* rhombohedral CdHgO2 (11-20) [R-3m, no. 166], 5.2 Å slab: HSE06 specific surface energy 0.4 J/m^2
* monoclinic Mg2AlIn3Te8 [C2, no. 5]: PBEsol V/N 34 Å³ per atom
* orthorhombic PbCd3Se2Te2 (010) [Amm2, no. 38], 15.1 Å slab: SCAN conduction band minimum below the vacuum level 3.8 eV
* tetragonal Mg4In2N [I41/amd, no. 141]: MACE-MPA-0 (machine-learned potential) C44 36.45 GPa, Poisson's ratio from the Hill-averaged bulk and shear moduli 0.270, longitudinal sound velocity v_l (polycrystalline) 4.772 km s⁻¹, transverse sound velocity v_t of the polycrystalline aggregate 2.677 km s⁻¹, θ_D from elastic constants 337.4 K
* ScOBr [Pmmn], sheet, 2 layers: HSEsol calculated minimum direct band gap 4.864 eV, hole effective mass m_h* harmonically averaged over directions 1.034 m0
* monoclinic PtCd2Ag2 [Cm, no. 8]: PET-OMat-S (machine-learned potential) bulk modulus K 94 GPa
* trigonal InAuCuBi (11-20) [P3m1, no. 156], 8.7 Å slab: LDA electron work function 4.6 eV
* FePt3 [P63/mmc], (0001) surface, 8.9 Å film: r2SCAN (remark: doubtful) density of states N(E) averaged over approximately E_F ± 0.2 eV 0.823 states/eV per atom, spin polarization near the Fermi level -19.96 %
* Mg5ZnGa4 [P4/mmm]: r2SCAN density of states N(E) averaged over approximately E_F ± 0.2 eV 0.311 states/eV per atom
* tetragonal Ti3GeO8 [P-4m2, no. 115], neutral germanium monovacancy, periodic cell with 48 atoms: r2SCAN mean outward displacement of first-shell atoms from the defect site 0.081 Å, maximum host-atom displacement 0.303 Å
* M-yttrium orthotantalate [C2/c, no. 15], barium dopant on an yttrium site, on 1 of 4 sublattice sites: SOGGA11-X (remark: doubtful) calculated largest eigenvalue gap in the neighborhood of the Fermi level 3.760 eV [observed: undoped YTaO4 (C2/c): band gap = 5.0 eV (transmittance)]
* tetragonal Mg4CuO5 [I4/mmm, no. 139], bismuth dopant on a copper site, on 1 of 5 sublattice sites: r2SCAN+D3(BJ) density of states N(E) averaged over approximately E_F ± 0.4 eV 0.097 states/eV per atom, spin polarization near the Fermi level -68.36 %, M_tot per cell 2.999 μB, maximum local spin moment 0.510 μB
* chalcopyrite CdSiSb2: HSE06 calculated largest eigenvalue gap in the neighborhood of the Fermi level 0.883 eV, calculated gap between the highest occupied and lowest unoccupied levels 0.883 eV
* orthorhombic LaYCo2 (010) [Amm2, no. 38], 6.0 Å slab: PBEsol electron work function 3.2 eV
* monoclinic Pt3S2Se2Te2 [Cm, no. 8], neutral selenium monovacancy (site 2 of 2), periodic cell with 36 atoms: HSE06+D3(BJ) density of states N(E) averaged over approximately E_F ± 0.4 eV 0.201 states/eV per atom
* tetragonal In3NSb2 [I-4m2, no. 119]: r2SCAN heat of formation 0.1 eV atom⁻¹